DFT results

Within r²SCAN, a (010) slab of CoPtSi2 in Pmc2_1 (11.8-Å-thick slab) is found to have a mean distance to the nearest neighbour of 2.274 Å, a distance between the film's outermost nuclei of 10.54 Å and a shortest distance between two atoms of 2.238 Å.

Within PBE+D3(BJ), a 2D slab of alpha-PtO2 in P-3m1 (2L) is found to have an electron affinity of 5.45 eV.

Within GGA-PBEsol, a (100) slab of beta-Ga2O3 (11.9-Å-thick slab) is found to have an electron affinity of 4.87 eV. In experiments on it, the electron affinity is 4 eV (single crystal, (100) face, photoemission spectroscopy).

Within GGA-PBE, a neutral Si vacancy (site 4 of 4) in SiGe in P1 (32-atom cell, Si-rich) (remark: doubtful: it includes the strain energy of another functional's geometry) is found to have a defect formation energy of 2.32 eV.

A (001)-oriented film of AuCu5 (film thickness ~13 Å, {111}-oriented with respect to the parent cubic axes, Ni in place of the outermost Cu) was studied in GGA-PBE, where its density of states within about 0.2 eV of the Fermi level equals 0.996 states/eV per atom, its spin polarisation near the Fermi level equals -63.78 % and its largest spin moment on one atom equals 0.619 μB.

Sn substituting for In in chalcopyrite LiInTe2 in I-42d (1 in 8) was studied in r²SCAN, where its lattice constant a equals 6.497 Å, its lattice constant c equals 12.75 Å, its mean distance from the doped site to its 4 nearest neighbours equals 2.930 Å and its change in volume per atom equals 0.885 %.

Within LDA, Zn substituting for Au in AuBr in P42/ncm (1 in 16) is found to have a computed widest gap near the Fermi level of 0.810 eV and a computed gap between filled and empty levels of 0.000 eV.

A (010) slab of Ti2NbN3 in Immm (6.5-Å-thick slab) was studied in RPBE (remark: doubtful: it includes the strain energy of another functional's geometry), where its surface energy equals 0.95 J/m².

Within HSE, a 2D slab of ordered W0.25Mo0.75S2 in Cm (2L) (remark: doubtful) is found to have an electron affinity of 3.89 eV.

Within GGA-PBE, a 2D slab of MoTe4Br in P-1 (2L) is found to have an electron affinity of 3.96 eV.

The (010) surface of ZnTiO3 in Pna21 (10.2 Å film) was studied in r²SCAN, where its electron affinity equals 3.93 eV.

Within HSE06@PBE, a (0001) slab of quartz (SiO2) in P3_221 (10.9-Å-thick slab) is found to have a computed smallest direct gap of 5.723 eV. Experiment gives bulk SiO2 (P42/mnm) an optical gap of 8.75 eV (single crystal, 290 K, optical absorption threshold).

LaB2O4Cl in P-1 was studied in GGA-PBEsol, where its energy of formation equals -2.79 eV per atom.

Al4GeO8 in C2/m was studied in LDA, where its hole mass (harmonic mean over directions) equals 4.242 m_e.

A (010) slab of ordered NbAs0.5P0.5 in Pc (9.6-Å-thick slab) was studied in r2SCAN+D3(BJ)-ATM, where its surface energy equals 2.23 J/m².

BaSrPb2O6 in Imm2 was studied in r²SCAN (remark: doubtful), where its hole mass (harmonic mean over directions) equals 0.868 m_e.